DFT results

[rVV10] SmAlO3 perovskite: unit cell dimension a = 5.368 Å, lattice constant b = 7.570 Å, lattice parameter c = 5.349 Å; vs experiment: a = 5.29, b = 7.474, c = 5.291 Å (diffraction, on the paper's own axes)
[PBEsol] beta-Na2S2 in P63/mmc: unit cell dimension a = 4.463 Å, lattice parameter c = 10.076 Å; vs experiment: a = 4.494, c = 10.228 Å (β, Li2O2 type, X-ray diffraction)
[B3LYP] Heusler Ru2MnGa: unit cell dimension a = 6.051 Å; vs experiment: a = 5.992 Å (L21, 298 K)
[PBE] perovskite NaMnF3: unit cell dimension a = 5.812 Å, lattice constant b = 8.094 Å, lattice parameter c = 5.599 Å; vs experiment: a = 5.747, b = 8.004, c = 5.548 Å (diffraction, on the paper's own axes)
[r2SCAN0] hexagonal WC in P-6m2: unit cell dimension a = 2.894 Å, lattice parameter c = 2.822 Å; vs experiment: a = 2.9, c = 2.83 Å (hexagonal)
[LDA] β-K2SO4-type Tl2SeO4 (remark: it relaxed far from the starting structure): unit cell dimension a = 7.658 Å, lattice constant b = 5.659 Å, lattice parameter c = 11.177 Å; vs experiment: a = 7.939, b = 6.084, c = 10.965 Å (diffraction, on the paper's own axes)
[vdW-DF3-opt2] B2 ScAl: unit cell dimension a = 3.355 Å; vs experiment: a = 3.45 Å (CsCl type, 298 K)
[PBE+D3] rock-salt TmAs in Fm-3m: unit cell dimension a = 5.669 Å; vs experiment: a = 5.711 Å (NaCl type)
[r2SCAN+D4] NaAsS2 in P21/c: unit cell dimension a = 5.796 Å, lattice constant b = 11.367 Å, lattice parameter c = 5.575 Å, crystallographic angle β = 91.69 degrees
[BEEF-vdW] cubic perovskite CsSnCl3: unit cell dimension a = 5.686 Å; vs experiment: a = 5.504 Å (diffraction)
[r2SCAN] lithium molybdenum oxide (Li2MoO4) in R-3: unit cell dimension a = 14.334 Å, lattice parameter c = 9.541 Å; vs experiment: a = 14.338, c = 9.588 Å
[revTPSS] B2 IrAl: unit cell dimension a = 2.988 Å; vs experiment: a = 2.983 Å (CsCl type)
[MS2] lithium strontium aluminum nitride (LiSrAl3N4) in P-1: unit cell dimension a = 5.824 Å, lattice constant b = 7.455 Å, lattice parameter c = 9.900 Å, unit-cell parameter α = 83.55 degrees, crystallographic angle β = 76.80 degrees, γ = 79.57 degrees
[r2SCAN+D4] C4 Cd1 K2 N4 in Fd-3m: unit cell dimension a = 12.822 Å; vs experiment: a = 12.84 Å (spinel)
[optB88-vdW] KAg2PS4 in I-42m: unit cell dimension a = 6.676 Å, lattice parameter c = 8.155 Å; vs experiment: a = 6.598, c = 8.155 Å (single crystal, 293 K, single-crystal X-ray diffraction)
[r2SCAN0] monoclinic ZrO2 in P21/c: unit cell dimension a = 5.132 Å, lattice constant b = 5.195 Å, lattice parameter c = 5.300 Å, crystallographic angle β = 99.33 degrees; vs experiment: a = 5.148, b = 5.203, c = 5.316 Å (on the paper's own axes)
[r2SCAN+D3] Gd2O3 in Ia-3: unit cell dimension a = 10.768 Å; vs experiment: a = 10.813 Å
[revPBE] barium holmium copper oxide (BaHo2CuO5) in Pnma: unit cell dimension a = 12.272 Å, lattice constant b = 5.717 Å, lattice parameter c = 7.281 Å; vs experiment: a = 12.182, b = 5.663, c = 7.134 Å (diffraction, on the paper's own axes)
[LAK] TmPO4 in I41/amd: unit cell dimension a = 6.829 Å, lattice parameter c = 5.981 Å; vs experiment: a = 6.839, c = 5.986 Å (tetragonal)
[r2SCANh] δ-CsPbI3 in Pnma: unit cell dimension a = 10.642 Å, lattice constant b = 4.838 Å, lattice parameter c = 18.010 Å; vs experiment: a = 10.45, b = 4.796, c = 17.76 Å (295 K, diffraction, on the paper's own axes)
[BLYP] cubic Laves phase PrPt2: unit cell dimension a = 7.988 Å; vs experiment: a = 7.709 Å
[r2SCANh] ferrosilite (FeSiO3) in Pbca: unit cell dimension a = 5.238 Å, lattice constant b = 18.420 Å, lattice parameter c = 9.044 Å; vs experiment: a = 5.237, b = 18.418, c = 9.078 Å (297 K, diffraction, on the paper's own axes)
[PBEsol] Na1 P2 S6 Yb1 in P-1: unit cell dimension a = 6.869 Å, lattice constant b = 7.092 Å, lattice parameter c = 8.974 Å, unit-cell parameter α = 87.46 degrees, crystallographic angle β = 87.82 degrees, γ = 89.27 degrees
[PBE+D3] CsYZnSe3 in Cmcm: unit cell dimension a = 4.113 Å, lattice constant b = 15.815 Å, lattice parameter c = 10.847 Å; vs experiment: a = 4.141, b = 15.815, c = 10.928 Å (153 K, diffraction, on the paper's own axes)